DFT results

| formula | symmetry | system | experimental value | theory | result |
|---|---|---|---|---|---|
| LiSr2AlGe2 | #72 | - | - | r²SCAN+rVV10 | shear modulus 34 GPa; Young's modulus 82 GPa |
| LaIrAs | #109 | - | - | Meep, on r²SCAN | contrast of the mask's dense lines 96.5 %; mask's difference in best focus between two pitches 5.8 nm |
| NaV2O4 | #15 | - | - | r²SCAN+U with the gap of HSE06, with independent particles | film's extinction coefficient k at 365 nm 0.06; film's refractive index n at 365 nm 1.90 |
| Al2SbP | I-42d | - | - | HSEsol | static dielectric constant 10.7 |
| K2ZnTe2 | #72 | - | band gap = 3.0 eV (powder, optical) | HSE06 hybrid DFT | theoretical least direct gap 3.09 eV |
| Ta2N (ditantalum nitride) | #164 | - | - | the bands' velocities (r²SCAN, with PBEsol's spin-orbit correction) | plasma energy in r2SCAN, with any correction for spin-orbit coupling 6.14 eV |
| YMg4Pd | #51 | - | - | linear response in r²SCAN | electron-phonon coupling λ in r2SCAN, with any correction for spin-orbit coupling 0.29 |
| MoAl5 (11-23) | #167 | - | - | r2SCAN meta-GGA | surface energy 1.58 J/m2 |
| hexagonal gadolinium hydroxide | - | - | - | HSE06 hybrid DFT | theoretical least direct gap 5.45 eV |
| Zr3SbN | Cmcm | - | - | the Boltzmann equation for a metal (r²SCAN, scaled by Ziman's formula, with PBEsol's spin-orbit correction) | phonon-limited resistivity at 77 K by Ziman's formula in r2SCAN, with any correction for spin-orbit coupling 8.59 μΩ cm |
| AgMgGaTe3 | #9 | wavelength: 213, thickness: 1200, diameter: 40, bias: 3, gap: HSE06, bands: semilocal | - | a photodiode's simulation (drift-diffusion, with HSE06's gap and AMSET on r²SCAN's bands) | photodiode bandwidth 21.86 GHz; quantum efficiency at 213 nm 100 %; bandwidth-efficiency product 21.86 GHz; saturation current density 1636.7 A/cm² |
| MgCd2Te3 (310) | #44 | - | - | r²SCAN+rVV10 | surface energy 0.49 J/m2 |
| Zr4TlC2 | #63 | - | - | r2SCAN meta-GGA | density 8.05 g/cm³; energy above competing phases 91 meV/atom; cohesive energy 6.38 eV/atom; states at Fermi level 0.46 per eV per atom |
| Mn6RuRh | P4/mmm | (421) surface | - | r2SCAN meta-GGA | work function 4.06 eV |
| Ir2SnSb | #187 | - | - | r²SCAN+rVV10 | volume 19.2 Å³/atom |
| skutterudite cobalt triarsenide | #204 | - | - | r2SCAN meta-GGA | shear modulus 97 GPa; Young's modulus 231 GPa |